Simulation summary

Compound & Space group & Method & μ_spin(Ir) [Bohr magnetons] & observed \\
\hline
alpha-Li₂IrO₃ & - & RPBE & 0.00 & ordered moment 0.4 μB (for Ir, 5.9 K, neutron powder diffraction) \\
post-perovskite CaIrO₃ & - & HSE06 & 0.48 & - \\
B2 YIr & - & PBEsol & 0.00 & - \\
rutile IrO₂ & - & AM05 & 0.00 & - \\
cubic ZrIr & Pm3̄m, No. 221 & B3LYP & 0.20 & - \\
α-Na₂IrO₃ & - & rev-vdW-DF2 & 0.45 & ordered moment 0.22 μB (for Ir, zigzag order, neutron diffraction) \\